Computed values

Rh3CoGa4 (P4/mmm); PBEsol+DMFT; maximum long-time d-shell magnetic moment in the paramagnetic phase 0.357 Bohr magnetons; largest instantaneous d-shell magnetic moment 1.424 Bohr magnetons; effective mass enhancement 1.409
Cd1 Pb2 Sn1 Te4(11-20) surface (R3m), 8.9-Å-thick slab; hybrid DFT (HSE06); theoretical band gap 1.19 eV
Sb2 Sc6 W1 (P31m), neutral antimony-site vacancy, relative to the pure elements, supercell of 27 atoms; SevenNet-l3i5 (machine-learned potential); formation energy E_f 3.12 eV
Cr1 Ir6 Ti1 (P-6m2), neutral chromium on the iridium site (site 1 of 2), 24-atom supercell; hybrid DFT (HSE06) (remark: doubtful: the cells may be in different spin or electronic states, so their differences needn't come from the stated change); density of states within about 0.4 eV of the Fermi energy 0.538 states/eV per atom; cell spin magnetic moment 7.636 Bohr magnetons
Ru1 Si1 Ti1(100) surface (Pnma), 6.0-Å-thick slab; DFT (r2SCAN); surface energy γ 2.70 J m-2
Ni2GaO4 (I41/amd), Ge substituting for Ga, 1 in 4; DFT (LDA) (remark: doubtful: it includes the strain energy of another functional's geometry); substitution energy E_sub 0.40 eV
Cu2 Y3 Zn4(110) surface (C2/m), 7.9-Å-thick slab; MACE-MPA-0 (machine-learned potential); surface energy γ 1.06 J m-2
Rh1 Sn4(010) surface (Ccce), 11.5-Å-thick slab; DFT-PBEsol; density of states within about 0.2 eV of the Fermi energy 0.526 states/eV per atom
C1 Ce1 Cr2 Si2 (P4/mmm), neutral chromium on the silicon site, 24-atom supercell; DFT (r2SCAN); mean radial shift ⟨Δr⟩ of the defect's first neighbours (negative if inward) -0.023 Å; maximum host-atom displacement 0.125 Å
Ni1 Pt1 Si1(100) surface (P4/nmm), 12.4-Å-thick slab; r2SCAN-L; work function Φ 4.85 eV
Cu1 Ir4(101) surface (I4/m), 12.8-Å-thick slab; r2SCAN+SOC; density of states within about 0.2 eV of the Fermi energy 0.888 states/eV per atom
Ag1 Ba4 Ca1(110) surface (P4/mmm), 11.6-Å-thick slab; hybrid DFT (HSE06); work function Φ 2.32 eV
B1 Ga4 P4 Sb1(11-20) surface (R3m), 3.8-Å-thick slab; DFT (r2SCAN); electron affinity (EA) 3.92 eV
CdHgSeTe (Cm), Ag substituting for Cd (site 3 of 3), 11.1% Ag; DFT (r2SCAN); cell parameter a 19.55 Å; cell length b 4.483 Å; unit cell dimension c 8.999 Å; average distance from the dopant site to its 4 nearest neighbors 2.734 Å; volume change per atom -0.780 %
B2 RuAl (Pm-3m); LAK; volume 13.6 Å3/atom [experiment: volume 13.39 Å³/atom (diffraction)]
Nb3W5 (Im-3m), neutral W-on-Nb antisite, 32-atom cell, W-rich; r2SCAN+D3(BJ); formation energy E_f -0.22 eV
Gd1 Si1, slab model of the (010) surface, approximately 8 Å thick, with Ti on the outermost Gd sites; DFT (r2SCAN); net magnetization 2.22 μB per atom
O7 Si2 V1 Zr1 (C2), neutral oxygen-site vacancy (site 2 of 4), 33-atom supercell; hybrid DFT (HSE06); theoretical max. energy gap near E_F 2.207 eV; theoretical electronic gap between occupied and empty levels 2.207 eV; cell spin magnetic moment 9 Bohr magnetons; largest on-site spin moment 2.650 Bohr magnetons
K1 Na2 P1 (Fm-3m); DFT (r2SCAN); direction-averaged hole mass m_h (harmonic mean) 0.428 m₀
Fe1 Li1 Mg1 O3 (C2); r2SCAN+rVV10; largest on-site spin moment 3.995 Bohr magnetons
Ca2 Ge1 Zn3(110) surface (Pmc21), 11.4-Å-thick slab; BEEF-vdW; work function Φ 4.42 eV
Sc1 Te1 Y1 (P4/nmm); hybrid DFT (HSE06); density of states within about 0.4 eV of the Fermi energy 0.670 states/eV per atom
La2CuAl6Si4 (R-3m); WC; density of states within about 0.4 eV of the Fermi energy 0.295 states/eV per atom
Co1 Ge1 Ti1 (P31m), substitutional palladium impurity at the germanium site (next to 3 Co and 6 Ti), 1 of 9 replaced; MACE-MPA-0 (machine-learned potential) (remark: doubtful); substitution energy E_sub 1.44 eV
Cl1 Cs1 O2 Rb1(010) surface (Cm), 9.7-Å-thick slab; DFT-PBEsol; density of states within about 0.2 eV of the Fermi energy 1.270 states/eV per atom
2H delafossite AgAlO2, substitutional gold impurity at the aluminum site, 1 of 8 replaced; r2SCAN+rVV10; substitution energy E_sub 10.46 eV
As2OS2 (P1); r2SCAN-L; direction-averaged hole mass m_h (harmonic mean) 0.757 m₀
Cu1 In1 Rh1 Zr1, slab model of the (110) surface, approximately 9 Å thick, with Au on the outermost Cu sites; HSE12+SOC; density of states within about 0.2 eV of the Fermi energy 0.452 states/eV per atom
Co1 Ni2(001) surface (Immm), 7.3-Å-thick slab; hybrid DFT (HSE06); theoretical band gap 0.00 eV
Ba3 Ir1 O6(010) surface (C2/m), 6.0-Å-thick slab; DFT (r2SCAN) (remark: not the ground state); electron affinity (EA) 2.71 eV
Al2 C5 Si2 Zr2 (R-3m), substitutional boron impurity at the carbon site (4-fold site), 1 of 15 replaced; hybrid DFT (HSE06); substitution energy E_sub 1.65 eV
Ag1 Ba1 Cr1 Te3(010) surface (P21/m), 8.5-Å-thick slab; hybrid DFT (HSE06) (remark: doubtful: the k-mesh, or the interpolation on it, may be too coarse); work function Φ 4.26 eV